According to MACE-MPA-0+D3(BJ) (machine-learned potential), orthorhombic antimony selenide [Pnma] has a volume of 27 Å³ per atom. Measurements on it find a volume of 26.92 Å³/atom (diffraction). At the PBE level, Ga₂InP₂Sb [Imm2] shows a volume of 26 Å³ per atom.